Calculated properties

formula & space group & case & functional & remark & result & measured \\
\hline
MgCdZn$_2$S$_4$ & #6 & - & PET-OMAD-S+D3(BJ) (machine-learned potential) & - & bulk modulus 70 GPa & - \\
cobalt (Co) & #225 & - & PET-OMat-S (machine-learned potential) & - & shear modulus (Hill average) 97.31 GPa; Young's modulus (Hill average) 244.9 GPa; elastic constant C11 240.7 GPa; elastic constant C12 132.7 GPa; elastic constant C44 144.3 GPa & Young's modulus 199.7 GPa (β (fcc), 298 K), C11 225 GPa (298 K), C12 160 GPa (298 K), C44 92 GPa (298 K); Co (P63/mmc): shear modulus 79 GPa \\
GaBP$_2$ & #115 & - & AM05 & - & bulk modulus 115 GPa & - \\
Ni$_4$MnCu$_3$ & #139 & - & PBEsol & - & density of states within about 0.2 eV of the Fermi level 0.978 states/eV per atom; spin polarisation near the Fermi level -23.44 %; largest spin moment on one atom 3.241 μB & - \\
Cu$_2$InGaSe$_4$ & #82 & -3% biaxial strain parallel to (001) & CHGNet 0.3.0 (machine-learned potential) & - & volume 23.7 Å³ per atom & - \\
GeSc$_2$Se$_2$Te$_2$ & #119 & - & r²SCAN & - & computed band gap 0.33 eV & - \\
Pd$_2$CuPb & #187 & at a pressure of 4 GPa & r²SCAN & - & lattice constant a 3.113 Å; density 11.76 g/cm³; mean distance to the nearest neighbour 2.648 Å; mean distance from the Pb site to its 12 nearest neighbours 2.954 Å & - \\
zinc-blende aluminum antimonide & - & +3% biaxial strain parallel to (111) & MACE-MPA-0 (machine-learned potential) & - & volume 31.2 Å³ per atom & unstrained AlSb (F-43m): volume 28.86 Å³/atom (diffraction) \\
EuRh$_2$As$_2$ & #139 & using the EuFe$_2$As$_2$ cell parameters & PBE & - & largest spin moment on one atom 6.460 μB & - \\
TiWO5 & I4mm & - & PBE & - & density 4.160 g/cm³; mean distance to the nearest neighbour 1.861 Å; lattice constant a 5.175 Å; lattice constant c 9.290 Å; mean distance from the Ti site to its 5 nearest neighbours 1.899 Å & - \\
InGa$_3$As$_2$Sb$_2$ & #38 & - & PET-OMat-S (machine-learned potential) & - & energy of formation -0.18 eV per atom & - \\
KTiS$_2$ & #166 & -3% biaxial strain parallel to (11$\bar{2}$0) & PBE & - & density of states within about 0.2 eV of the Fermi level 0.460 states/eV per atom; mean Fermi velocity 2.082 10⁵ m/s; spin polarisation near the Fermi level 52.07 %; largest spin moment on one atom 0.731 μB; energy relative to the unstrained cell 15.97 meV/atom; mean in-plane stress, positive in tension -4.035 GPa & - \\
Sn$_4$S$_5$Se$_3$ & #8 & ε$_{biax}$ = -3% in the (001) plane, all other strains zero & PBEsol & - & mean electron mass 0.34 electron masses & - \\
TiNi$_5$ & #216 & - & EAM (force field) & without LO-TO splitting & top optical phonon 442 cm⁻¹ & - \\
AlScO$_3$ & #156 & - & PBE+D3(BJ) & without LO-TO splitting & top optical phonon 790 cm⁻¹ & - \\
CuAu-I AlGaAs$_2$ & - & -3% biaxial strain parallel to (110) & r²SCAN & - & energy relative to the unstrained cell 16.64 meV/atom; mean in-plane stress, positive in tension -4.042 GPa & - \\
Na$_4$Cl$_3$Br & #139 & - & PBE & - & elastic Debye temperature 272.7 K & - \\
collapsed tetragonal Ca122 & - & - & PBEsol & - & lowest optical phonon at the zone centre (negative if imaginary) 157.8 cm⁻¹ & - \\
ZrSeTe & #160 & - & PBE+D3(BJ) & - & volume 26.8 Å³ per atom & - \\
Cd6SiGeO2 & Imm2 & - & PBE & - & density of states within about 0.2 eV of the Fermi level 0.191 states/eV per atom & - \\
Lu$_2$CoIn$_3$ & #194 & +2.4% [0001] uniaxial strain, lateral dimensions fixed & PBEsol & - & net moment 0.04 μB per atom & - \\
GaMgInO4 & R3m & at 7.5 GPa & PBEsol & - & lattice constant a 3.300 Å; lattice constant c 24.89 Å; density 5.792 g/cm³; mean distance to the nearest neighbour 1.959 Å; mean distance from the Mg site to its 4 nearest neighbours 1.951 Å & - \\
Mo2SSe3 & P-3m1 & +0.8% biaxial strain in the (0001) plane & HSE06@PBE & - & computed smallest direct gap 1.809 eV & - \\
Ge$_3$Si$_3$N$_8$ & #6 & - & PBE & - & computed smallest direct gap 3.144 eV & - \\
cotunnite-type calcium hydride & #62 & -0.8% biaxial strain parallel to (010) & PET-OMat-S (machine-learned potential) & - & volume 11.7 Å³ per atom & unstrained CaH2 (Pnma): volume 12.25 Å³/atom (150 K, diffraction) \\
Rb$_3$CrGe$_2$O$_7$ & #194 & - & PBE+U & - & lattice constant a 5.817 Å; lattice constant c 14.20 Å & - \\
ZnSnPAs & #156 & - & LDA & - & elastic constant C44 23.31 GPa & - \\
NbWC$_2$ & #25 & - & r²SCAN & - & density 11.35 g/cm³; mean distance to the nearest neighbour 2.211 Å; lattice constant a 2.853 Å; lattice constant b 2.977 Å; lattice constant c 5.180 Å; mean distance from the Nb site to its 6 nearest neighbours 2.264 Å & - \\
Fe$_3$AlB$_6$O$_{15}$ & #146 & - & PBE+U & - & volume 11.2 Å³ per atom & - \\
Ti$_2$Ni$_2$AlP & #160 & - & PET-OMat-S+D3(BJ) (machine-learned potential) & - & energy of formation -0.68 eV per atom & - \\
WV$_2$MoO$_{10}$ & - & two-dimensional structure & rev-vdW-DF2 & - & largest spin moment on one atom 0.902 μB & - \\
In$_3$GaN$_4$ & #156 & - & r²SCAN & doubtful: the gap is so narrow that the bands may be inverted & hole mass (harmonic mean over directions) 0.116 m_e & - \\